Task: estimate the rev-vdW-DF2 result for PdPb2 [I4/mcm].
Answer: volume 24 Å^3/atom
Experimentally, it has a volume of 22.95 Å³/atom (diffraction).

Q: What does DFT (PBE) give for beta-Ga2Se3 [Cc]?
A: The lattice parameter along the a axis is 6.813 Å, the b-axis length is 12.006 Å, the c-axis lattice parameter is 6.771 Å and the lattice angle β is 108.57 °.
When it is measured, a = 6.66 Å (diffraction structure determination, on the paper's own axes).

Q: What does LAK give for sodium bromate [P2₁3]?
A: The lattice parameter along the a axis is 6.629 Å.
Experiment gives it a = 6.72 Å (G0_1 (NaClO3 type), diffraction).

Task: estimate the revPBE result for Cr1 Ge2 Li1 O6 [P2₁/c].
Answer: volume 12 Å^3/atom
When it is measured, the volume is 10.79 Å³/atom (295 K, diffraction).

Task: estimate the BEEF-vdW result for monoclinic dilithium carbonate.
Answer: E_form -1.9 eV per atom
In the lab, Li2CO3 (C2/c) shows a formation enthalpy of -1200 kJ/mol (thermochemical compilation).

Task: estimate the r²SCAN0 result for zinc telluride.
Answer: lattice parameter along the a axis 6.109 Å
In experiments on it, a = 6.09 Å (zincblende, 300 K).

Q: What does PET-OMat (a learned potential that was trained on PBE), at its own relaxed structure and not DFT's give for YSi2 [P6/mmm]?
A: The E_form is -0.5 eV per atom.

Q: What does PET-OMat, Reuss's bound at 300 K, on a structure that the potential relaxed and DFT didn't give for Ta4AlC3 [P63/mmc]?
A: The compression modulus is 224 GPa.
As measured, Ta4AlC3 (P63/mmc) has a bulk modulus of 261 GPa (high-pressure X-ray diffraction).